Compound, Space group, System, Theory, Remark, Result, experiment
Hf4 La3 N8, "R-3m, rhombohedral", -, DFT-r2SCAN, -, magnetic moment per atom 0.00 μB per atom, -
Hg1 O16 Se3 U2, "P-1, triclinic", -, r2SCAN+rVV10, -, bulk elastic modulus 29 GPa, -
Al1 Cs2 Fe1 O4, "F-43m, cubic", -, r2SCAN+U, -, largest local moment 3.78 μ_B; magnetisation μ_0M 0.00 T; energy of the lowest non-ferromagnetic order relative to the ferromagnetic state -11.4 meV per magnetic atom, -
Li5 Mn11 O24, "C2/m, monoclinic", -, r2SCAN+U, -, volume per atom 10.3 A^3/atom, -
Fe4 Mn1 Te4, "C2, monoclinic", -, DFT-r2SCAN, -, largest local moment 3.26 μ_B; magnetisation μ_0M 0.00 T; abs(P(E_F)) 0.00 %; energy of the lowest non-ferromagnetic order relative to the ferromagnetic state -37.5 meV per magnetic atom, -
Au3 Ti4 W8, "I4/mmm, tetragonal", -, "r2SCAN, at 300 K with vibrations", -, r2SCAN volume at 300 K including vibrational effects 16.24 A^3/atom, -
Au1 Ca4 Sb2, "I-42d, tetragonal", -, DFT-r2SCAN, -, volume per atom 29.4 A^3/atom, -
Sr9Lu3ScGa2O18, P-3c1, -, DFT-r2SCAN, -, shear modulus G 65 GPa; Young's modulus 164 GPa, -
ordered Hg0.2Zn0.8Te, "I-4, tetragonal", -, DFT-r2SCAN, -, magnetic moment per atom 0.00 μB per atom, -
Gd1 H4 K1, "Pnma, orthorhombic", -, DFT-r2SCAN, -, heat of formation -0.54 eV per atom, -
Cl2 Mg1 O2 Sr2, "I4/mmm, tetragonal", -, r2SCAN+rVV10, -, volume per atom 17.7 A^3/atom, -
hafnium nitride iodide(001) surface, "Pmmn, orthorhombic", -, DFT-r2SCAN, -, ionisation energy 6.05 eV, -
As4 Br1 C12 F31 N12(-111) surface, "P1, triclinic", -, r2SCAN+rVV10, -, surface energy σ 0.16 J/m², -
AgCr2As2S4, P3m1, -, DFT-r2SCAN, the magnetic order is undecided, largest local moment 2.74 μ_B; magnetisation μ_0M 0.38 T; abs(P(E_F)) 75 %; energy of the lowest non-ferromagnetic order relative to the ferromagnetic state 2 meV per magnetic atom, -
Al1 Co1 Y1, "Imma, orthorhombic", neutral yttrium vacancy defect (VY), DFT-r2SCAN, -, change in net spin moment caused by a single vacancy 0.65 μ_B, -
Ag2 Al2 Ga1 Li1 O6, "R-3m, rhombohedral", -, DFT-r2SCAN, -, bulk elastic modulus 160 GPa, -
Ni2 P3 Si1, "R-3, rhombohedral", -, DFT (LDA), -, calculated density 5.04 g/cc; energy relative to competing phases 121 meV atom⁻¹; N(E_F) 0.34 per eV per atom, -
H2 O4 Si1 Sr1, "P2_12_12_1, orthorhombic", -, DFT-r2SCAN, -, magnetic moment per atom 0.00 μB per atom, -
Cu1 Ge3 K1 Na2 Si1, "Pmn2_1, orthorhombic", -, DFT-r2SCAN, -, magnetic moment per atom 0.00 μB per atom, -
distorted inverse spinel lithium copper vanadate, -, -, r2SCAN+U, -, largest local moment 0.67 μ_B; magnetisation μ_0M 0.00 T; energy of the lowest non-ferromagnetic order relative to the ferromagnetic state -4 meV per magnetic atom, "ordered moment 0.31 μB (orthorhombically distorted inverse spinel, single crystal, for Cu, elastic neutron diffraction), saturation moment per atom 0.1643 μB (single crystal, in a saturating field, along c, 1.3 K, pulsed-field magnetisation)"
Ca2 Ge1 Se4(100) surface, "Pnma, orthorhombic", against: water, r2SCAN+rVV10, about 0.6 eV less on a face of like energy, semilocal IP 6.65 eV; semilocal EA 4.48 eV, -
Cu1 Ge4 Hf3 Sc1 Se12, "P2_1, monoclinic", -, r2SCAN+D4, -, magnetic moment per atom 0.00 μB per atom, -
PbMnO3, R-3, -, DFT-r2SCAN, -, heat of formation -1.77 eV per atom, -
tetrapalladium sulfide, "P-42_1c, tetragonal", -, DFT-r2SCAN, -, bulk elastic modulus 157 GPa, -